Computed values

B1 CaO by r²SCAN => V/N 13.9 Å3/atom; vs observed: volume 13.97 Å³/atom (293 K, diffraction)
Hf2NbCN2 (space group Imm2) by r²SCAN => V/N 11.6 Å3/atom
Sc2SeP (space group R-3m) by HISS => V/N 19.4 Å3/atom
ordered Zn0.5Cd0.5S0.5Se0.5 (space group Cm, no. 8) by r²SCAN => V/N 24.0 Å3/atom
WZrGe2 (space group P-6m2) by r²SCAN+SOC => V/N 17.5 Å3/atom
NiCu4 (space group I4/m, no. 87), biaxial ε_∥ = -2.4%, (001) plane by GGA-PBEsol => V/N 10.9 Å3/atom
ZrGe5Ta2C2 (space group I4/mmm, no. 139) by r²SCAN+SOC => V/N 15.8 Å3/atom
ZnHfO3 (space group R-3, no. 148) by LDA+U => V/N 10.6 Å3/atom
CdZn2S2Se (space group Imm2, no. 44) by SevenNet-l3i5 (machine-learned potential) => V/N 23.1 Å3/atom
Zr2PtPdSi2 (space group Pmn21, no. 31) by PET-OMAD-S (machine-learned potential) => V/N 16.0 Å3/atom
Li2SiSeS2 (space group Cc) by HSE => V/N 20.7 Å3/atom
RbMgInCl6 (space group P312) by PET-OMAD-S (machine-learned potential) => V/N 29.8 Å3/atom
4H-SiC, P = 10 GPa by MS0 => V/N 10.0 Å3/atom; vs observed: SiC (27-layer polytype, R3m) at ambient pressure: volume 10.34 Å³/atom (diffraction)
post-perovskite CaRuO3 by GGA-PBEsol => V/N 10.9 Å3/atom; vs observed: CaRuO3 (Pnma): volume 11.29 Å³/atom (diffraction)
TaNb2IrNi2 (space group I4/mmm, no. 139) by SevenNet-l3i5 (machine-learned potential) (remark: doubtful: it relaxed to a cell whose proportions differ from the given one's by over 8%) => V/N 15.3 Å3/atom
RuPtZnAl (space group F-43m, no. 216) by MACE-MPA-0 (machine-learned potential) => V/N 13.9 Å3/atom